[GGA-PBEsol] ZrSeTe, sheet, -2% biaxial strain in its plane: calculated E_gap = 0.00 eV
[r2SCAN meta-GGA] Al3YO6 (space group C2/m, no. 12): calculated E_gap = 5.13 eV
[GW (G₀W₀@PBE)] wurtzite AlN (space group P63mc), +1.12% shear strain between [1-100] and [0001]: calculated E_gap = 5.64 eV; vs experiment: unstrained AlN (P63mc): band gap 6.28 eV
[HSE06@PBE] ordered Cd0.5Zn0.5Se (space group Pmn21, no. 31), fixed CdZnS2 cell: calculated E_gap = 2.03 eV; vs experiment: unstrained Cd0.5Zn0.5Se (alloy, F-43m): band gap 2.1 eV (experimental value quoted from Adachi's 2009 compilation)
[HSE06@PBE] ordered WSe1.5Te0.5 (space group P3m1, no. 156), +2% biaxial strain parallel to (0001): calculated E_gap = 1.12 eV
[GW (G₀W₀@PBE)] ZrHf2S6 (space group R-3, no. 148), +1% biaxial strain parallel to (0001): calculated E_gap = 1.65 eV
[HSE06 hybrid DFT] ordered ScIn0.5Ga0.5Se3 (space group R3, no. 146), +1% biaxial strain parallel to (0001): calculated E_gap = 1.62 eV
[GGA-PBE] SnZnTi4N2 (space group P-6m2, no. 187), -1% biaxial strain parallel to (0001): calculated E_gap = 0.00 eV
[GW (G₀W₀@PBE)] titanium dioxide (space group P42/nmc, no. 137), fixed HfO2 cell: calculated E_gap = 2.89 eV; vs experiment: unstrained TiO2 (phase not stated): band gap 3.05 eV (at T above 800 K)
[GGA-PBE] VTi2WSi4 (space group Pmm2, no. 25): calculated E_gap = 0.00 eV
[GGA-PBEsol] Al3Co4Si (space group R3, no. 146): calculated E_gap = 0.00 eV
[HSE06@PBE] MgSiO3 (space group Pnma): calculated E_gap = 7.42 eV; vs experiment: MgSiO3 (enstatite, Pbca): band gap 8.8 eV (300 K, normal-incidence specular reflectance)
[DFT-LDA] ordered WS1.5Se0.5, isolated sheet, uniaxial Δa/a_0 = +4% at fixed transverse dimensions, with a the shortest lattice vector: calculated E_gap = 1.33 eV
[vdW-DF-cx] palladium silicide (space group P63/mmc, no. 194), fixed Ni2Si cell: calculated E_gap = 0.00 eV; vs experiment: unstrained Pd2Si (P-62m): band gap 0 eV (a metal, no gap)
[RPBE] FeSi-type ruthenium monosilicide (space group P213, no. 198), -0.75% biaxial strain parallel to (110): calculated E_gap = 0.20 eV; vs experiment: unstrained RuSi (P213): band gap 0.31 eV (activated resistivity)
[GGA-PBEsol] Sn2Au3Cu3 (space group P-6m2, no. 187), +0.8% biaxial strain parallel to (10-10): calculated E_gap = 0.00 eV
[HSEsol] ordered CsCl0.5Br0.5 (space group P4mm, no. 99): calculated E_gap = 5.44 eV
[HSE06@PBE] MoSeTe, isolated sheet, strained +3% along both in-plane axes: calculated E_gap = 1.55 eV
[PBE+SOC] β-Sn (space group I41/amd), +1.5% biaxial strain in the (001) plane: calculated E_gap = 0.00 eV; vs experiment: unstrained Sn (I41/amd): band gap 0 eV (a metal, no gap)
[HSE06 hybrid DFT] ordered WSe1.25Te0.75 (space group P3m1, no. 156), uniaxial [1-100] strain of -0.5%: calculated E_gap = 1.06 eV
[r2SCAN meta-GGA] bulk Janus 3R-MoSSe, uniaxial [11-20] strain of +1%: calculated E_gap = 0.76 eV; vs experiment: MoSSe (Janus 1H monolayer, P3m1): optical gap 1.75 eV (monolayer, 77 K, photoluminescence)
[GGA-PBEsol] 4H diamond (carbon) (space group P63/mmc, no. 194): calculated E_gap = 4.42 eV; vs experiment: C (diamond, Fd-3m): band gap 5.5 eV
[optB88-vdW] VCrS2Se2 (space group P3m1, no. 156): calculated E_gap = 0.00 eV
[vdW-DF-C09] WNbN2Cl2 (space group Cm, no. 8), -2.4% biaxial strain parallel to (100): calculated E_gap = 0.00 eV
[HSE06@PBE] GeBi4Te7 (space group P-3m1, no. 164): calculated E_gap = 0.65 eV; vs experiment: band gap 0.17 eV (layered, alternating Bi2Te3 quintuple and GeBi2Te4 septuple layers, PbBi4Te7 type, single crystal, 23 K, ARPES)
[GLLB-SC] Cd3HgS3Se (space group Pm): calculated E_gap = 1.31 eV
[GFN1-xTB (tight binding)] GeSi9C4 (space group Cm), +0.5% biaxial strain in the (100) plane: calculated E_gap = 0.00 eV
[GW (G₀W₀@PBE)] tetragonal PbTiO3 (space group P4mm), -1.6% biaxial strain in the (001) plane: calculated E_gap = 3.35 eV
[GGA-PBEsol] VTaNb2N4 (space group P3m1), P3m1 order with 14% unlike pairs: calculated E_gap = 0.00 eV
[PBEsol+D3] AuCs3S (space group P63/mmc, no. 194): calculated E_gap = 1.69 eV
[GGA-PBEsol] Bi3SbSe6, sheet, +2% uniaxial strain in its plane, at right angles to a shortest lattice vector: calculated E_gap = 0.54 eV
[GGA-PBE] AuRhGe2 (space group Pmn21, no. 31): calculated E_gap = 0.00 eV